Simulation summary

Compound & Space group & experimental value & Method & Remark & Result \\
\hline
aluminium chloride & C2/m & formation enthalpy -704.3 kJ/mol (298.15 K, evaluated thermochemical table) & r2SCAN+rVV10//rev-vdW-DF2 & not checked against measurements & energy of formation -1.9 eV/atom \\
B20 CoSi & No. 198 & formation enthalpy -100 kJ/mol (298 K) & RPA@PBEsol//rev-vdW-DF2 & not checked against measurements; counts from a ferromagnet, for which the RPA is doubtful & energy of formation -0.5 eV/atom \\
Ti5P3 & Pnma & - & rev-vdW-DF2 & not checked against measurements & energy of formation (from solid Ti and black phosphorus) -1.2 eV/atom \\
rutile ZnF$_{2}$ & No. 136 & formation enthalpy -764.4 kJ/mol (298 K, fluorine bomb calorimetry) & rev-vdW-DF2 & not checked against measurements & energy of formation -2.4 eV/atom \\
triclinic RuP$_{4}$ & - & - & r2SCAN+rVV10//rev-vdW-DF2 & not checked against measurements & energy of formation (from solid Ru and black phosphorus) -0.5 eV/atom \\
Ni$_{3}$Al$_{4}$ & No. 230 & - & optB88-vdW//rev-vdW-DF2 & - & energy of formation -0.6 eV/atom \\
TiN & No. 225 & formation enthalpy -336 kJ/mol (NaCl type, 298 K) & PBEsol on r2SCAN geometries & - & energy of formation -1.9 eV/atom \\
MoC & P-6m2 & formation enthalpy -8.4 kJ/mol (simple hexagonal, 298 K) & PBEsol on rescaled r2SCAN geometries & - & energy of formation -0.2 eV/atom \\
MoSi$_{2}$ & No. 139 & formation enthalpy -131.9 kJ/mol (tetragonal) & RPBE on r2SCAN geometries & - & energy of formation -0.5 eV/atom \\
FeB-type HfSi & Pnma & formation enthalpy -0.73719 eV/atom & rev-vdW-DF2 & - & energy of formation -0.8 eV/atom \\
W17O47 & P2/m & - & optB88-vdW//rev-vdW-DF2 & not checked against measurements; open d shells are described poorly without a U & energy of formation -2.4 eV/atom \\
Ta2C & P-3m1 & Ta2C (cph metal sublattice): formation enthalpy -210 kJ/mol (298 K) & r2SCAN+rVV10 on rescaled r2SCAN geometries & - & energy of formation -0.7 eV/atom \\
Nb3Si2 & P4/mbm & - & r2SCAN+rVV10//rev-vdW-DF2 & - & energy of formation -0.7 eV/atom \\
Zr3N4 & Pnma & - & rev-vdW-DF2 & not checked against measurements & energy of formation -1.7 eV/atom \\
V$_{2}$AlC & No. 194 & formation enthalpy -188.3 kJ/mol (298 K, from measured equilibrium temperature) & RPBE on rescaled r2SCAN geometries & - & energy of formation -0.6 eV/atom \\
Hf3Al2 & P42/mnm & - & RPBE//rev-vdW-DF2 & - & energy of formation -0.3 eV/atom \\